Calculated properties

With GGA-PBEsol, we obtain for trigonal intermetallic TiW2 (space group P-3m1) a lattice parameter along the a axis of 4.435 Å, a unit-cell edge length c of 2.748 Å, a crystallographic density Dx of 14.74 g/cc, a mean nearest-neighbor separation of 2.707 Å and a minimum interatomic distance of 2.693 Å.
Calculations on WC-type TaC (space group P-6m2) with GGA-PBE yield a lattice parameter along the a axis of 3.055 Å, a unit-cell edge length c of 2.878 Å, a crystallographic density Dx of 13.77 g/cc, a mean nearest-neighbor separation of 2.276 Å and a minimum interatomic distance of 2.276 Å. When TaC (Fm-3m) is measured, the density is 14.48 g/cm³ (theoretical density).
Calculations on the point defect S_I (4-fold site) in tetragonal SrLi4Se2I2 (space group P4/mmm) (1 in every 8 substituted) with GGA-PBEsol yield a lattice parameter along the a axis of 4.644 Å, a unit-cell edge length c of 11.34 Å, a ⟨dNN⟩ (dopant site, 4-fold coordination) of 3.034 Å and a ΔV_atom/V_atom of -1.777 %.
With GGA-PBEsol, we obtain for the point defect Al_Ni in rocksalt nickel(II) oxide (Al doping level: 25%) (remark: not the ground state) a lattice parameter along the a axis of 4.108 Å, a ⟨dNN⟩ (dopant site, 6-fold coordination) of 2.054 Å and a ΔV_atom/V_atom of 0.830 %.
Calculations on the point defect Co_Ag (next to 3 F and 2 N) in monoclinic Nb2Ag2N3F3 (space group C2) (Co doping level: 12.5%) with GGA-PBEsol yield a lattice parameter along the a axis of 9.678 Å, a unit-cell edge length b of 5.498 Å, a unit-cell edge length c of 5.860 Å, a ⟨dNN⟩ (dopant site, 5-fold coordination) of 2.179 Å and a ΔV_atom/V_atom of -0.964 %.
With LDA, we obtain for vanadium replacing Ti in cubic BTO (space group Pm-3m) (V doping level: 25%) a lattice parameter along the a axis of 3.922 Å, a ⟨dNN⟩ (dopant site, 6-fold coordination) of 1.923 Å and a ΔV_atom/V_atom of -1.339 %.
With GGA-PBEsol, we obtain for Sb substituting for Ge in GeS (space group R3m) (6.25% Sb) a lattice parameter along the a axis of 3.759 Å, a unit-cell edge length c of 9.575 Å, a ⟨dNN⟩ (dopant site, 6-fold coordination) of 2.754 Å and a ΔV_atom/V_atom of 1.684 %.
With PBE+D3(BJ), we obtain for the point defect Bi_Se in rhombohedral InSbSeTe2 (space group R3m) (Bi doping level: 25%) a lattice parameter along the a axis of 4.274 Å, a unit-cell edge length c of 27.79 Å, a ⟨dNN⟩ (dopant site, 3-fold coordination) of 2.978 Å and a ΔV_atom/V_atom of 1.169 %.
Calculations on trigonal B5AlSb6 (space group P3m1) with GGA-PBEsol yield a lattice parameter along the a axis of 3.759 Å and a unit-cell edge length c of 18.98 Å.
With PBE+D3(BJ), we obtain for tetradymite-type Sb2SeTe2 (space group R-3m) (under -0.8% of biaxial strain in the (0001) plane (on the ordered crystal's own axes)) a lattice parameter along the a axis of 4.153 Å and a unit-cell edge length c of 29.54 Å. Experiment gives unstrained Sb2SeTe2 (rhombohedral tetradymite, R-3m) a = 4.178, c = 29.896 Å (300 K, hexagonal setting, powder XRD).
With GGA-PBEsol, we obtain for rhombohedral magnesium zinc telluride (MgZnTe2) (space group R3m) a lattice parameter along the a axis of 4.399 Å, a unit-cell edge length c of 21.82 Å, a crystallographic density Dx of 4.699 g/cc, a mean nearest-neighbor separation of 2.666 Å and a minimum interatomic distance of 2.626 Å.
Calculations on monoclinic GePtS2Se2 (space group P2/m) with rVV10 yield a lattice parameter along the a axis of 5.560 Å, a unit-cell edge length b of 3.669 Å, a unit-cell edge length c of 6.301 Å, a crystallographic density Dx of 6.326 g/cc, a mean nearest-neighbor separation of 2.482 Å and an angle between the a and c axes of the conventional cell of 90.32 degrees.